Calculated properties

1. Mg2Pd2Al (Immm), +0.5% uniaxial strain along [001]: LAK calculated bandgap 0.0 eV
2. Si6GeC5 (No. 157): DFT-LDA calculated minimum direct band gap 1.456 eV
3. BaAl2PbO6 (No. 148): r2SCAN+rVV10 E_form -2.6 eV atom⁻¹
4. rhombohedral molybdenum disulfide, uniaxial ε_[0001] = +3%, ε_⊥ = 0: HSE06+D3(BJ) calculated minimum direct band gap 2.181 eV
5. Ca3N2 (P-3m1), +1.2% biaxial strain in the (10-10) plane: GW (G0W0 from r2SCAN) calculated bandgap 2.6 eV; vs measured: unstrained Ca3N2 (α, anti-bixbyite, Ia-3): band gap 1.55 eV
6. TiNiCuAl (No. 216), -1% (001) biaxial strain: vdW-DF-C09 N(E) within ~0.2 eV of E_F 0.506 states/eV per atom, Fermi velocity averaged over the Fermi surface 3.117 10⁵ m/s, E_strain 1.268 meV per atom, mean in-plane stress σ_∥ (positive = tensile) -1.540 GPa
7. rutile GeO2 (P42/mnm), -2% uniaxial strain along [001]: G0W0+BSE index of refraction at 589 nm (excitons included) 1.914; vs measured: unstrained GeO2 (tetragonal, rutile, P42/mnm): refractive index 2.05
8. Rb2HgBi (No. 63): DFT (PBEsol) K_0 11 GPa
9. NaPN2 (No. 227): PET-OMat-S (machine-learned potential) (remark: without LO-TO splitting) highest Γ-point phonon frequency 1325 cm-1
10. Sc4InGaN6 (No. 12): DFT (PBEsol) polycrystalline transverse sound velocity 4.792 km/s, elastic-constant Debye temperature T_D 708.8 K
11. SrZnO2 (Pnma), at 4 GPa: rMS-RPBEl calculated minimum direct band gap 2.560 eV; vs measured: SrZnO2 (Pnma): band gap 3.95 eV (nanostructure, optical absorption edge)
12. HfSnGe2O8 (P2/m): HSE06+BSE index of refraction at 589 nm (excitons included) 2.057
13. SrCa2MgO4 (Cmmm): MACE-MPA-0 (machine-learned potential) elastic-constant Debye temperature T_D 561.5 K
14. GeSSe (P21/m): r2SCAN+rVV10 E_form -0.3 eV atom⁻¹
15. ZrNbAs (No. 139), +1.6% (001) biaxial strain: hybrid DFT (HSE06) calculated bandgap 0.0 eV
16. BaLaZn2Si2 (No. 164): HSE03 (remark: without LO-TO splitting) highest Γ-point phonon frequency 299 cm-1
17. 1T-TiS2 (P-3m1): vdW-DF-cx lowest optical phonon frequency at Γ (imaginary shown as negative) 169.4 cm-1
18. KNaS (Pnma): DFT (PBEsol) volume 33 Å³ per atom
19. PtZn2In (No. 119), at the lattice parameters of PtAu2In: r2SCAN+SOC N(E) within ~0.2 eV of E_F 0.272 states/eV per atom, Fermi velocity averaged over the Fermi surface 8.518 10⁵ m/s
20. Au2SnS3 (No. 9): hybrid DFT (HSE06) E_form -0.1 eV atom⁻¹
21. InAl2P3 (No. 44), at a pressure of 4 GPa: PET-OMAD-S (machine-learned potential) mean phonon thermal conductivity κ_ph at a temperature of 300 K 25.29 W/(m·K), directionally averaged lattice thermal conductivity at 300 K without isotope scattering 25.33 W/(m·K)
22. Sc3GaO (No. 221): WC N(E) within ~0.2 eV of E_F 0.592 states/eV per atom
23. InGa3P2As2 (No. 160), +2.25% shear deformation between [0001] and [1-100]: hybrid DFT (HSE06) calculated minimum direct band gap 0.993 eV, E_strain 1.461 meV per atom, tangential stress 0.911 GPa
24. NaCuSe (P63/mmc): DFT (PBEsol) (remark: doubtful: the gap is so narrow that the bands may be inverted) directionally averaged hole effective mass (harmonic mean) 0.110 m₀
25. NbRh7 (No. 225): BLYP volume 15 Å³ per atom
26. NbWV2Ge2 (No. 99): DFT (PBEsol) E_form -0.3 eV atom⁻¹
27. Rb2NaP (P63/mmc), -1.5% biaxial strain in the (0001) plane: DFT (r2SCAN) lowest optical phonon frequency at Γ (imaginary shown as negative) 50.31 cm-1
28. Ta8Al (I4/mmm), -1% biaxial strain in the (001) plane: PET-OMAD-S (machine-learned potential) lowest optical phonon frequency at Γ (imaginary shown as negative) 63.52 cm-1
29. ZrCoZn (Cmcm), +0.8% uniaxial strain along [001]: DFT-LDA calculated bandgap 0.0 eV
30. Mg4SeTe3 (I-42m), +1.6% biaxial strain in the (001) plane, other dimensions held: evGW@r2SCAN calculated minimum direct band gap 3.901 eV
31. Sn2Si3 (Imm2), at 6 GPa: hybrid DFT (HSE06) volume 24 Å³ per atom
32. CuInAl3GaO8 (No. 160), -1% (0001) biaxial strain: DFT (PBEsol) lowest optical phonon frequency at Γ (imaginary shown as negative) 85.79 cm-1